Calculated properties

Crystal, Symmetry, Case, Theory, Remark, Result, experimental value
Li3LaSb2, P-3m1, on the lattice of Li3LaBi2, r²SCAN, -, computed lowest direct bandgap 1.112 eV, -
W₃Ta₂C₂N₃, P3m1, -, GGA-PBEsol, -, lowest zone-centre optic mode frequency (negative when imaginary) 82.88 cm-1; phonon-limited in-plane resistivity ρ_ab at 300 K 29.15 uOhm cm; e-ph resistivity at 300 K (I ∥ c) 40.73 uOhm cm; λ_ep 0.360; electron MFP at 300 K 9.205 nm, -
Ta8AlGaGe2, P422, -2.4% biaxial strain in the (001) plane, GGA-PBEsol, -, lowest zone-centre optic mode frequency (negative when imaginary) 90.35 cm-1, -
AlAuFeTa, F4̄3m, -, revTPSS, not the ground state, formation energy from the elements -0.07 eV/atom, -
V2WMo, Fm-3m, at 3 GPa, r2SCAN+SOC, -, mean atomic volume 14.2 Å^3/atom, -
WNb, P21/m, on the lattice of TaNb, r²SCAN, -, room-temperature resistivity 9.8 uOhm cm, -
GaIn₂P₃, I4̄m2, at 8 GPa, r2SCANh, -, computed VBM–CBM gap 2.21 eV, -
rhombohedral TiBaO₃, -, +2% biaxial strain in the (10-10) plane, r²SCAN, -, lowest zone-centre optic mode frequency (negative when imaginary) 156.0 cm-1; orientation-averaged phonon thermal conductivity at 300 K 6.213 W/mK; 300 K lattice thermal conductivity (LTC) transverse to the c axis 6.540 W/mK; lattice thermal conductivity parallel to c (300 K) 5.559 W/mK; directionally averaged lattice thermal conductivity at 300 K without isotope scattering 6.237 W/mK, "unstrained TiBaO3 (P4mm): thermal conductivity = 4.8 W/(m K) (250 K), thermal conductivity = 5.5 W/(m K) (in the basal plane, 300 K, steady state), thermal conductivity = 2.6 W/(m K) (single crystal, along c, 295 K, frequency-domain thermoreflectance)"
3R-NbS₂, -, -, LDA+SOC, -, density of states within about 0.2 eV of the Fermi energy 0.939 states/eV per atom; mean Fermi velocity ⟨v_F⟩ 2.279 10⁵ m/s, -
ordered Hg₀.₄Zn₀.₆S, R3m, -, PET-OMat-S (machine-learned potential), -, lowest zone-centre optic mode frequency (negative when imaginary) 24.95 cm-1, -
HfSi, Cmcm, -, PET-MAD-S 1.6 (machine-learned potential), -, formation energy from the elements -0.86 eV/atom, HfSi (Pnma): formation enthalpy = -142 kJ/mol (298 K)
ScOBr, Imma, -, HSE06+D3(BJ), -, mean atomic volume 20.0 Å^3/atom, "ScOBr (Pmmn): volume = 20.36 Å³/atom (293 K, diffraction)"
PbTl₂GeBr₆, R3, -, GLLB-SC, -, electron band mass 0.47 m0, -
Al₅P₂AsBi₂, I4̄m2, -, GGA-PBEsol, -, incompressibility 63 GPa, -
SnCu₂Br₆, R3̄, at 8 GPa, LDA, -, lowest zone-centre optic mode frequency (negative when imaginary) 57.02 cm-1, -
Pt₂HfSSe₅, P3m1, on the lattice of TiPt2SSe5, HSE06+D3(BJ), -, computed lowest direct bandgap 1.411 eV, -